How well do first-principles methods describe IrSb2C3O3F13 (P-1)?

Volume: calculated: r²SCAN+rVV10 15.01 Å³/atom | experiment: 15.82 Å³/atom (103 K, diffraction)